{"formula": "RhPdZnAl", "sg": "No. 99", "xc": "rVV10", "mean atomic volume [Å³ per atom]": 14.3}
{"formula": "Cu2InGaO4", "sg": "No. 187", "xc": "r2SCAN", "mean atomic volume [Å³ per atom]": 12.3}
{"formula": "tetradymite (Bi2Te2S)", "experiment": "volume = 32.29 Å³/atom (diffraction)", "xc": "r2SCAN+D3(BJ)", "mean atomic volume [Å³ per atom]": 31.8}
{"formula": "Rb2LiAlF6", "sg": "No. 164", "case": "biaxially strained by -2% in the (11-20) plane", "xc": "r2SCAN", "mean atomic volume [Å³ per atom]": 14.2}
{"formula": "TiRhSi", "sg": "Pnma", "xc": "r2SCAN", "mean atomic volume [Å³ per atom]": 14.3}
{"formula": "pyrite-type PtSb2", "sg": "Pa-3", "case": "-1.5% biaxial strain in the (001) plane", "experiment": "unstrained PtSb2 (Pa-3): volume = 22.28 Å³/atom (diffraction)", "xc": "SevenNet-0 (machine-learned potential)", "mean atomic volume [Å³ per atom]": 23.3}
{"formula": "wurtzite CdSe", "experiment": "volume = 28.05 Å³/atom (diffraction)", "xc": "r2SCAN", "mean atomic volume [Å³ per atom]": 28.9}
{"formula": "beta-TeO3", "case": "biaxially strained by -0.8% in the (10-10) plane", "experiment": "unstrained TeO3 (R-3c): volume = 11.27 Å³/atom (diffraction)", "xc": "PET-MAD-S 1.6 (machine-learned potential)", "mean atomic volume [Å³ per atom]": 11.4}
{"formula": "Zr2RuIn", "sg": "No. 123", "xc": "vdW-DF2", "mean atomic volume [Å³ per atom]": 21.7}
{"formula": "Al5As2P3", "sg": "No. 160", "case": "biaxially strained by -1.5% in the (0001) plane", "xc": "r2SCAN+D4", "mean atomic volume [Å³ per atom]": 20.8}
{"formula": "WV", "sg": "No. 227", "xc": "MS-B86bl", "mean atomic volume [Å³ per atom]": 14.6}
{"formula": "In2O3", "sg": "No. 12", "case": "+3% strain applied along the [100] axis", "experiment": "unstrained In2O3 (R-3c): volume = 12.61 Å³/atom (diffraction)", "xc": "PBE0", "mean atomic volume [Å³ per atom]": 12.4}
{"formula": "CoBiTe", "sg": "No. 31", "xc": "LDA", "mean atomic volume [Å³ per atom]": 21.5}
{"formula": "Ca2AuPd", "sg": "No. 123", "xc": "r2SCAN+SOC", "mean atomic volume [Å³ per atom]": 22.4}
{"formula": "AlLa2Y", "sg": "P4/mmm", "xc": "PET-OMAD-S (machine-learned potential)", "remark": "doubtful: it relaxed to a cell whose proportions differ from the given one's by over 8%", "mean atomic volume [Å³ per atom]": 28.8}
{"formula": "MgLaCu2", "sg": "P63/mmc", "xc": "LDA", "mean atomic volume [Å³ per atom]": 19.3}
{"formula": "MnGaGe", "sg": "No. 129", "xc": "MACE-MPA-0 (machine-learned potential)", "mean atomic volume [Å³ per atom]": 15.0}
{"formula": "Mg2BeSe3", "sg": "Cc", "xc": "r2SCAN+D3(BJ)-ATM", "mean atomic volume [Å³ per atom]": 22.6}
{"formula": "MgLiTe2", "sg": "No. 38", "xc": "PBEsol", "mean atomic volume [Å³ per atom]": 27.0}
{"formula": "Hf2InN", "sg": "No. 194", "xc": "MS-B86bl", "mean atomic volume [Å³ per atom]": 16.6}
{"formula": "CuInS2", "sg": "No. 160", "experiment": "CuInS2 (I-42d): volume = 21.22 Å³/atom (diffraction)", "xc": "r2SCAN", "mean atomic volume [Å³ per atom]": 21.3}
{"formula": "HfWB2", "sg": "No. 38", "xc": "MS-B86bl", "mean atomic volume [Å³ per atom]": 11.3}
{"formula": "Ca8SnGeP2", "sg": "I4/mmm", "case": "at 3 GPa", "xc": "MS-PBEl", "mean atomic volume [Å³ per atom]": 28.7}
{"formula": "HfZrO4", "sg": "No. 65", "xc": "PBEsol", "mean atomic volume [Å³ per atom]": 12.6}
{"formula": "In3AlSb4", "sg": "No. 121", "xc": "PET-OMat-S (machine-learned potential)", "mean atomic volume [Å³ per atom]": 34.8}
{"formula": "Zn3Hg3SeTe5", "sg": "No. 25", "xc": "PBEsol", "mean atomic volume [Å³ per atom]": 30.1}
{"formula": "CsTlZrF6", "sg": "P312", "xc": "r2SCAN", "mean atomic volume [Å³ per atom]": 23.8}
{"formula": "CaNi", "sg": "No. 194", "xc": "HSE03", "mean atomic volume [Å³ per atom]": 22.0}
{"formula": "Ca2STe", "sg": "No. 166", "xc": "PBEsol", "mean atomic volume [Å³ per atom]": 26.6}
{"formula": "PtPbBiO6", "sg": "P312", "xc": "optB88-vdW", "mean atomic volume [Å³ per atom]": 14.3}
{"formula": "CaCdAg4", "sg": "No. 216", "xc": "r2SCAN", "mean atomic volume [Å³ per atom]": 20.4}
{"formula": "MgCd2S3", "sg": "P-3m1", "case": "+4.5% biaxial strain in the (0001) plane", "xc": "LDA", "mean atomic volume [Å³ per atom]": 19.3}